MACE-MPA-0 (machine-learned potential) gives TiCu4 (space group I4/m) a formation energy from the elements of -0.1 eV per atom. Experiment gives TiCu4 (Pnma) a formation enthalpy of -27.65 kJ/mol (calorimetry).
PET-OMat-S (machine-learned potential) gives Ga6PAs5 (space group C2, No. 5) a formation energy from the elements of -0.3 eV per atom.
hybrid DFT (HSE06) gives VWAl (space group P3m1, No. 156) (remark: doubtful: it includes the strain energy of another functional's geometry) a formation energy from the elements of -0.2 eV per atom.
r2SCAN+rVV10 predicts that Fe2PtPdNi2 (space group P4/mmm, No. 123) has a formation energy from the elements of -0.1 eV per atom.
DFT-PBEsol gives BaCaSc8Ga10 (space group I4/mmm, No. 139) a formation energy from the elements of -0.6 eV per atom.
r2SCAN+rVV10 predicts that Ru7Rh2Pt5 (space group P3m1, No. 156) (remark: doubtful: it includes the strain energy of another functional's geometry) has a formation energy from the elements of 0.0 eV per atom.
rVV10 predicts that a sheet of Bi2PoSe2 (space group R3m) (1 layer) has a formation energy from the elements of -0.2 eV per atom.
r2SCAN+rVV10 gives Zr2VSe6 (space group R-3, No. 148) (remark: doubtful: it includes the strain energy of another functional's geometry) a formation energy from the elements of -1.3 eV per atom.
DFT (r2SCAN) gives SrPb3Zr4Se12 (space group Pm) a formation energy from the elements of -1.4 eV per atom.
DFT (r2SCAN) predicts that HfTi2Fe3Rh3Ga3 (space group Imm2, No. 44) has a formation energy from the elements of -0.6 eV per atom.
MACE-MPA-0 (machine-learned potential) gives YAgAl (space group P-6m2, No. 187) a formation energy from the elements of -0.4 eV per atom.
r2SCAN+rVV10 gives La2Ti2O7 (space group C2/m) a formation energy from the elements of -3.6 eV per atom.